First-principles data

Q: What does HSE06@PBE give for the (010) surface of Pb₂SnSe₂Te in Imm2 (6.2 Å slab)?
A: The ionization energy is 4.32 eV.

Q: What does LDA give for the (11-20) surface of NaNbSeS in P-6m2 (6.8 Å film)?
A: The ionization energy is 3.68 eV.

Task: estimate the LDA result for a sheet of AlBN2.
Answer: ionization energy 5.88 eV

Task: estimate the vdW-DF2 result for a sheet of 3R-molybdenum disulfide (layer count 4) (remark: doubtful).
Answer: ionization energy 5.69 eV
Experiment gives MoS2 (2H monolayer, P63/mmc) an ionisation energy of 6.02 eV (monolayer, UPS).

Task: estimate the MS2 result for the (010) surface of Ga₂AlP₃ in Imm2 (5.8 Å slab).
Answer: ionization energy 5.77 eV

Q: What does PBE0@PBE give for a sheet of WMoO₆ in Pm (layer count 2) (remark: doubtful)?
A: The ionization energy is 9.16 eV.

Q: What does PW91 give for O on the F site (O_{F}) (1-fold site) in a sheet of vanadium tetrafluoride (VF₄) (12.5% O-doped)?
A: The ionization energy is 7.64 eV.

Task: estimate the rSCAN result for the (001) surface of cotunnite-type strontium hydride (10.8 Å slab).
Answer: ionization energy 4.63 eV

Task: estimate the PBEsol result for the (110) surface of InGa₂N₃ in Cmc2₁ (9.9 Å slab).
Answer: ionization energy 5.51 eV

Task: estimate the PBE result for the (001) surface of potassium iodide (KI) in Fm-3m (14.0 Å slab).
Answer: ionization energy 5.73 eV
Measurements on KI (Fm-3m) find an ionisation energy of 7.19 eV (photoelectric threshold).

Q: What does r²SCAN give for the (100) surface of tetragonal zirconia (16.3 Å slab)?
A: The ionization energy is 5.85 eV.

Q: What does PBEsol give for the (11-20) surface of Li₂SnN₂ in P-3m1 (9.8 Å slab)?
A: The ionization energy is 4.39 eV.

Task: estimate the HSE06@PBE result for a sheet of SnGeSb₄Te₈ in Cm (thickness 1 layer) (remark: doubtful).
Answer: ionization energy 5.05 eV

Q: What does PBEsol+D3 give for the (11-20) surface of CdHgSSe in R3m (8.6 Å slab)?
A: The ionization energy is 5.71 eV.

Task: estimate the LDA result for the (110) surface of stishovite (silica) in P4₂/mnm (14.7 Å slab).
Answer: ionization energy 8.17 eV
In the lab, SiO2 (amorphous) shows an ionisation energy of 9.4 eV.

Task: estimate the PBE0@PBE result for a sheet of Na2H6SnO6 in R-3 (1 layer).
Answer: ionization energy 7.78 eV

Task: estimate the r²SCAN result for the (11-20) surface of Ge₂SiC in P3m1 (7.1 Å slab).
Answer: ionization energy 4.82 eV

Q: What does rVV10 give for a sheet of PbZnO₂ in P4mm (thickness 1 layer) (remark: doubtful)?
A: The ionization energy is 4.50 eV.

Task: estimate the LDA result for a sheet of W2SSe3 in Pmn21 (2 layers) (remark: doubtful).
Answer: ionization energy 5.43 eV

Q: What does PBEsol give for the (10-10) surface of 2H-silicon carbide in P6₃mc (8.0 Å thick hydrogen-passivated film)?
A: The ionization energy is 4.98 eV.

Q: What does PW91 give for the (001) surface of WSBr in F-43m (15.1 Å film)?
A: The ionization energy is 4.67 eV.

Task: estimate the LDA result for a (10-10) film of gallium arsenide (GaAs) (roughly 10 angstroms thick).
Answer: ionization energy 5.09 eV

Task: estimate the HSEsol result for the (010) surface of TiGeO4 in Cmmm (9.8 Å film).
Answer: ionization energy 8.61 eV

Task: estimate the PBE result for the (11-20) surface of Li₂FCl in P3m1 (14.2 Å slab).
Answer: ionization energy 7.36 eV

Task: estimate the LDA result for the (010) surface of Sc3AlN4 in C2/m (4.6 Å film).
Answer: ionization energy 3.89 eV

Q: What does PBEsol give for the (11-20) surface of ScInO₃ in R3c (10.8 Å slab)?
A: The ionization energy is 6.63 eV.

Task: estimate the HSE06@PBE result for the (11-20) surface of Ga₂AlSb₃ in P3m1 (6.6 Å slab).
Answer: ionization energy 5.00 eV

Task: estimate the PBEsol result for a sheet of SnSb2Te4 in R-3m (2 layers).
Answer: ionization energy 4.77 eV

Task: estimate the RPBE result for the (001) surface of karrooite (MgTi2O5) in Cmcm (10.1 Å film).
Answer: ionization energy 6.01 eV

Q: What does PW91 give for the (010) surface of PbZnS₂ in Cm (3.8 Å slab) (remark: doubtful: the cells may differ in a second way, such as a distortion that only some of them made, so their differences needn't come from the stated change)?
A: The ionization energy is 5.58 eV.

Task: estimate the r²SCAN result for a sheet of rhombohedral bismuth selenide (layer count 2).
Answer: ionization energy 5.74 eV

Task: estimate the SCAN result for a sheet of germanium carbide (GeC).
Answer: ionization energy 5.03 eV